Simulation summary

CsCl-type rhodium aluminide by vdW-DF-cx (remark: without LO-TO splitting) => highest zone-center phonon 285 cm-1
rhombohedral In3AlSbAs3 (space group R3m) by GAM => theoretical band gap 0.00 eV
cubic HfAuCoZn (space group F-43m) by DFT-PBEsol (remark: not the ground state) => magnetic moment 0.21 μB/atom
orthorhombic SrGaSi (space group Pmmm) by DFT-HSE06 => density of states within about 0.2 eV of the Fermi level 0.305 states/eV per atom, shear modulus (Hill average) 45.42 GPa, Young's modulus (Hill average) 107.5 GPa, Poisson's ratio (Hill average) 0.183, longitudinal speed of sound in a polycrystal 5.237 km/s, transverse speed of sound in a polycrystal 3.261 km/s
vacancy-ordered double perovskite cesium hafnium bromide by PET-OMat-S (machine-learned potential) => lowest optical phonon at the zone centre (negative if imaginary) 19.78 cm⁻¹
cubic Ti3AlB (space group Pm-3m) by HSE12 => density of states within about 0.2 eV of the Fermi level 0.373 states/eV per atom
triclinic Gd3CuO6 (space group P-1) by DFT-r2SCAN => formation energy -2.97 eV/atom
ScZr2N3 (space group P-3m1) by r2SCAN+SOC => density of states within about 0.2 eV of the Fermi level 0.259 states/eV per atom
monoclinic ScInN2 (space group C2/m) by PET-OMat-S (machine-learned potential) => bulk modulus 178 GPa
Ba2CuO2F (space group R-3m), +2% biaxial strain in the (0001) plane, other dimensions held by r2SCAN+D3(BJ)-ATM => lowest optical phonon at the zone centre (negative if imaginary) 48.31 cm⁻¹, mean electronic relative permittivity 3.445, long-wavelength refractive index (mean over directions) 1.856, birefringence (extraordinary less ordinary index) -0.130
orthorhombic Cu2ZnGeTe2S2 (space group Fmm2) by r2SCAN+SOC (remark: doubtful: it includes the strain energy of another functional's geometry) => energy of mixing from Cu2ZnGeTe4 and Cu2ZnGeS4 in the I-42m structure 63.70 meV/atom
orthorhombic V4C3O (space group Cmmm) by PET-OMAD-S (machine-learned potential) => bulk modulus 269 GPa
tetragonal HfTiInAl (space group P4mm) by HSEsol (remark: without LO-TO splitting) => highest zone-center phonon 317 cm-1
CsCl-type nickel monoaluminide by HSEsol => volume 11.5 Å³/atom [lab value: volume = 11.96 Å³/atom (diffraction)]
γ-TiCu (space group P4/nmm), +3% biaxial strain in the (110) plane by DFT-PBEsol => volume 14.3 Å³/atom [lab value: unstrained TiCu (P4/nmm): volume = 14.22 Å³/atom (diffraction)]
TiVMoRu (space group F-43m), on the lattice of TiVMoCo by DFT-HSE06 => theoretical band gap 0.00 eV
trigonal Ti2TaNb3 (space group P3m1), same cell size and shape as Ti2TaW3 by DFT-r2SCAN => density of states within about 0.2 eV of the Fermi level 1.235 states/eV per atom, Drude plasma energy (mean over directions) 5.276 eV, Drude plasma energy (in the basal plane) 4.681 eV, Drude plasma energy (along c) 6.299 eV, resistivity times mean free path, ρλ (mean over directions) 7.206 10⁻¹⁶ Ω m², resistivity times mean free path, ρλ (in the basal plane) 8.651 10⁻¹⁶ Ω m²
monoclinic HfTiRuPtSb2 (space group Cc), +2.4% [010] uniaxial strain by DFT-PBEsol => lowest optical phonon at the zone centre (negative if imaginary) 90.55 cm⁻¹
SiGe (space group I212121) by DFT-PBEsol => volume 21.3 Å³/atom
rhombohedral TaV5C3 (space group R3) by DFT-PBEsol => resistivity at 300 K 30.5 μΩ cm
Mg3N2 (space group P63/mmc), +1% biaxial strain in the (0001) plane by optB88-vdW => energy relative to the unstrained cell 2.215 meV/atom, mean in-plane stress, positive in tension 2.657 GPa
trigonal MgZnO2 (space group P3m1), [0001] axis strained by +4.5%, remaining dimensions unchanged by DFT-PBEsol => energy relative to the unstrained cell 11.78 meV/atom, uniaxial stress, positive in tension 7.924 GPa
Cr3Rh (space group Pm-3m) by DFT-PBEsol => density of states within about 0.2 eV of the Fermi level 1.383 states/eV per atom, mean Fermi velocity 3.946 10⁵ m/s
Sn2Ge3S2Se3 (space group R3m), at 1 GPa by DFT-PBEsol => volume 22.1 Å³/atom